Computed values

GGA-PBE predicts that Br substituting for S in Au3TaS2Te2 (Cmm2) (under -0.8% of biaxial strain in the (010) plane (on the ordered crystal's own axes), 1 in 8) (remark: doubtful: the moment doesn't fit the electron count, so bands are partly filled on this k-mesh) has a calculated maximum bandgap in the neighbourhood of the Fermi energy of 0.701 eV and a calculated gap between the highest occupied and lowest unoccupied levels of 0.000 eV.
MACE-MPA-0 (machine-learned potential) gives the TaNb2Ru9(0001) surface (P-3m1) (13.3 Å thick) a γ_surf of 2.20 J m-2.
r²SCAN gives W substituting for Mo in ZrMoN2 (P-6m2) (12.5% W) a DOS within ~0.4 eV of EF of 0.389 states/eV per atom.
HSE06@PBE predicts that the ordered In0.25Ga0.25Al0.5P(11-20) surface (P3m1) (9.8 Å thick) has an ionization energy of 5.91 eV.
LDA gives the rock-salt TiC(001) surface (8.7 Å thick) a DOS within ~0.2 eV of EF of 0.158 states/eV per atom.
r2SCAN+rVV10 gives the orthorhombic NiGe(100) surface (10.6 Å thick) a calculated Eg of 0.00 eV.
GGA-PBEsol gives the (11-20) surface of CdZnTe2 (R3m) (8.9 Å film) an average nearest-neighbor distance of 2.644 angstrom, a z_max − z_min of the slab's atomic positions of 7.460 angstrom and a minimum distance between any two atoms of 2.583 angstrom.
revPBE gives the trigonal Te(10-11) surface (14.8 Å thick) (remark: doubtful: it includes the strain energy of another functional's geometry) a γ_surf of 0.35 J m-2.
rev-vdW-DF2 predicts that the SrAgSF(100) surface (P4/nmm) (4.0 Å thick) (remark: doubtful: it includes the strain energy of another functional's geometry) has a γ_surf of 0.77 J m-2.
PBE+D3(BJ) gives a sheet of TaNbSe2Te2 (Cm) (1 layer) a DOS within ~0.2 eV of EF of 0.847 states/eV per atom.
WC predicts that a thin film exposing the (110) face of CdO (around 9 angstroms thick, outermost cadmium swapped out for copper) has a net magnetic moment μ of 0.00 μB per atom.
GGA-PBEsol gives a neutral Ru-on-Sb antisite in marcasite-type RuSb2 (Pnnm) (24-atom cell, Sb-rich) an energy of formation of 4.37 eV.
rigid-ion Morse (force field) predicts that ZrTiO4 (I-4m2) has a bulk elastic modulus of 194 GPa. When ZrTiO4 (columbite-type (alpha-PbO2), disordered cations, Pbcn) is measured, the bulk modulus is 144 GPa (ceramic, 300 K, high-pressure x-ray diffraction).
PBE+D3(BJ) predicts that a neutral vanadium vacancy defect in VSe2 (P-3m1) (24 atoms per supercell) has an average nearest-neighbor outward relaxation at the defect site of -0.078 angstrom and a maximum host-atom displacement Δr_max of 0.087 angstrom.
PET-OMat-S (machine-learned potential) gives an atomically thin sheet of MoSeTe (P3m1) (1L nanosheet) (remark: doubtful: it includes the strain energy of another functional's geometry) an E_f of -0.46 eV atom⁻¹.
LDA predicts that a neutral S vacancy defect (site 1 of 3) in ordered GaSe0.625S0.375 (P3m1) (48-atom cell, chemical potentials of the pure elements) (remark: doubtful: it includes the strain energy of another functional's geometry) has an energy of formation of 3.55 eV.
GGA-PBE predicts that a neutral Zr vacancy defect in ordered Hf0.5Zr0.5 (P-6m2) (36 atoms per supercell) has a DOS within ~0.4 eV of EF of 1.022 states/eV per atom.
rVV10 predicts that SnBiSbTe4 (R3m) has an E_f of -0.21 eV atom⁻¹.
GGA-PBEsol gives a neutral Ni-on-S antisite in Ni3S4 (I41/amd) (28-atom cell, Ni-rich) an energy of formation of 1.36 eV.
GGA-PBE gives the (110) surface of L10 NiCu (P4/mmm) (10.5 Å film) (remark: doubtful: it includes the strain energy of another functional's geometry) a γ_surf of 1.88 J m-2.
PBE+D3(BJ) gives an atomically thin sheet of Pd3P2S8 (P-3m1) (number of layers: 2) an average nearest-neighbor distance of 2.110 angstrom, a thickness t measured between outermost atomic centres of 16.05 angstrom and a mean interlayer distance of 7.317 angstrom.
PBE+D3(BJ) predicts that the orthorhombic MgSiN2(010) surface (Pna21) (13.0 Å thick) has an E_vac − E_CBM of 2.60 eV.
GGA-PBE predicts that AlGaP2 (Cm) (remark: doubtful: it includes the strain energy of another functional's geometry) has an E_f of -0.36 eV atom⁻¹.
GGA-PBEsol predicts that a Sn-on-As substitution in GaAs (I-4m2) (1-in-16 doping, with -3% equibiaxial strain parallel to (001)) (remark: doubtful) has a ΔE_sub of 1.53 eV.